compound, symmetry, system, functional, volume [Å³/atom], lab value
tetragonal TaNi3, -, -, OFR2, 11.9, volume = 12.26 Å³/atom (diffraction)
Ga3B2P5, Imm2, -, MS1, 16.5, -
ZrPtS2Te2, P3m1, -, rVV10, 26.0, -
SnCGeSi5, Pmm2, -, DFT (r2SCAN), 19.1, -
Nb2Ni, Fmmm, -, hybrid DFT (HSE06), 15.2, -
omega-Fe, P6/mmm, -, hybrid DFT (HSE06), 13.0, "Fe (Im-3m): volume = 11.64 Å³/atom (10 K, diffraction)"
BaLa, P-3m1, -, hybrid DFT (HSE06), 50.1, -
Pt3B, P6322, -, SCAN, 13.3, -
RhPdAs, F-43m, -, PET-OMat-S (machine-learned potential), 16.4, -
Ta2Pd, I4/mcm, -, MS-PBEl, 17.1, -
In3SbSe2, Immm, at 0.5 GPa, hybrid DFT (HSE06), 25.9, -
c-BAs, -, -1% uniaxial strain along [001], SCAN+rVV10, 13.5, unstrained BAs (F-43m): volume = 13.63 Å³/atom (diffraction)
Ag2ZnSn, Cmmm, -, BEEF-vdW, 20.2, -
Hf5Ru3, P4/mmm, -, DFT (LDA), 17.1, -
TiTaIn2, P4/mmm, -, DFT-PBEsol, 18.7, -
Mg3ZnO4, Pm-3m, -3% uniaxial strain along [111], DFT (r2SCAN), 9.2, -